| Formula | Space group | Case | Method | Remark | Result | measured |
|---|---|---|---|---|---|---|
| zinc-blende ZnS | F-43m | +2% (111) biaxial strain, out-of-plane dimension fixed | Stillinger-Weber (force field) | - | frequency of the lowest Γ-point optical mode (negative values denote imaginary frequencies) 454.8 1/cm | - |
| Ba2LaAg3O7 | Pmmm | - | MACE-MPA-0 (machine-learned potential) | - | cell volume per atom 16.4 Å3/atom | - |
| rock-salt GaN | Fm-3m | - | LDA | - | ΔE relative to the WZ phase 427.7 meV atom⁻¹ | - |
| CSi3 | P3m1 | - | LDA | - | density of states within about 0.2 eV of the Fermi energy 0.239 states/eV per atom; average vF 5.571 10⁵ m/s | - |
| BiSb3Te6 | Cm | - | PBE+D3(BJ) | doubtful: the k-mesh, or the interpolation on it, may be too coarse | density of states within about 0.2 eV of the Fermi energy 0.042 states/eV per atom | - |
| Mg5Se4Te | I-4m2 | - | mBJ | - | average electron effective mass 0.28 m0 | - |
| tetragonal rutile VO2 | - | -0.5% biaxial strain parallel to (001) | r²SCAN | doubtful | lattice parameter a 4.547 angstrom; c lattice constant 2.785 angstrom; ρ 4.784 g cm⁻³; nearest-neighbor distance averaged over all atoms 1.902 angstrom; shortest O nearest-neighbour distance 1.902 angstrom; first-shell O bond distance (max.) 1.919 angstrom | unstrained VO2 (C4 (rutile type), P42/mnm): density 4.65 g/cm³; unstrained VO2 (rutile, P42/mnm): a = 4.54 Å (X-ray diffraction) |
| Y2CdZrO6 | P2_1/c | +3% uniaxial strain parallel to [100] | PBE | - | lattice parameter a 9.409 angstrom; unit-cell parameter b 5.326 angstrom; c lattice constant 5.733 angstrom; ρ 5.522 g cm⁻³; nearest-neighbor distance averaged over all atoms 2.165 angstrom; shortest Cd nearest-neighbour distance 2.217 angstrom | - |
| Y3InGa2N6 | P3m1 | - | PET-OMAD-S (machine-learned potential) | - | cell volume per atom 15.3 Å3/atom | - |
| PbS | - | sheet | PBEsol | - | ionization potential (IP) 4.41 eV | - |
| ZnTiO3 | Pna2_1 | +3% biaxial strain parallel to (001) | PBEsol | - | calculated Eg^dir 2.780 eV | unstrained ZnTiO3 (R-3): band gap 3.1 eV |
| Al2PAs | R3m | - | r²SCAN | - | cell volume per atom 21.7 Å3/atom | - |
| CuAlAsCl | R3m | - | LDA | - | cell volume per atom 16.9 Å3/atom | - |
| NbMoSe4 | P-6m2 | +1.5% (0001) biaxial strain, out-of-plane dimension fixed | rev-vdW-DF2 | - | nearest-neighbor distance averaged over all atoms 2.584 angstrom; shortest Nb nearest-neighbour distance 2.603 angstrom; first-shell Nb bond distance (max.) 2.603 angstrom | - |
| SnGeSi6 | R3m | - | r²SCAN | - | calculated band-gap energy 0.44 eV | - |
| 4H-CdTe | - | - | Stillinger-Weber (force field) | - | frequency of the lowest Γ-point optical mode (negative values denote imaginary frequencies) 36.44 1/cm | - |
| wurtzite InN | P63mc | - | PBEsol | without LO-TO splitting | highest-frequency Γ mode without LO–TO splitting 562 1/cm | InN (F-43m): highest zone-centre phonon 457 cm⁻¹ (film, Raman scattering) |
| CoNi2Cu | P3m1 | - | MACE-MPA-0 (machine-learned potential) | - | cell volume per atom 11.1 Å3/atom | - |
| InGaSeTe | R3m | - | B3LYP | doubtful: the step to a band edge, which was taken from another method's bands, may not hold here | calculated Eg^dir 0.741 eV | - |
| SnSi5C6 | P3m1 | - | GLLB-SC | - | average electron effective mass 0.50 m0 | - |
| Mg3Tm | Pm-3m | - | r2SCAN+rVV10 | - | density of states within about 0.2 eV of the Fermi energy 2.596 states/eV per atom; average vF 1.846 10⁵ m/s; DOS spin polarization near EF -73.39 %; largest local magnetic moment (spin contribution) 1.537 μ_B | - |
| β-Sn3N4 | P6_3/m | - | r²SCAN | doubtful | reciprocal of the direction-averaged inverse hole effective mass 2.406 m0 | - |
| CrN | I4/mmm | - | revPBE | - | largest local magnetic moment (spin contribution) 2.131 μ_B | CrN (orthorhombic, Pnma): ordered moment 2.4 μB (for Cr) |
| WMoS4 | P-6m2 | - | PBE+D3(BJ) | - | cell volume per atom 17.3 Å3/atom | - |
| Cs4HfSnCl12 | R-3m | -1.5% biaxial strain parallel to (10-10) | PBEsol | - | energy relative to the unstrained structure 1.275 meV atom⁻¹; mean in-plane stress σ∥ (positive = tensile) -0.370 GPa | - |
| Ni2NH | P-4m2 | at 4 GPa | PBE | - | average vF 1.833 10⁵ m/s | - |
| Li2SrGeS4 | I-42m | +0.8% biaxial strain parallel to (001) | LDA | without LO-TO splitting | highest-frequency Γ mode without LO–TO splitting 393 1/cm | - |
| Fe4Co | Fmmm | +1.5% uniaxial strain parallel to [100] | PBEsol | - | cell volume per atom 11.0 Å3/atom | - |
| InGaScAlO6 | Cm | +1.5% biaxial strain parallel to (001) | MACE-MPA-0 (machine-learned potential) | - | cell volume per atom 12.4 Å3/atom | - |
| CuAgCl2 | P-4m2 | at 3 GPa | PBEsol | - | change in cell volume -6.611 % | - |
| SnZrO3 | Pm-3m | Pm-3m starting model | r²SCAN | - | cell volume per atom 14.3 Å3/atom | - |
| MnCoPd2 | Pmmm | - | LAK | - | calculated band-gap energy 0.00 eV | - |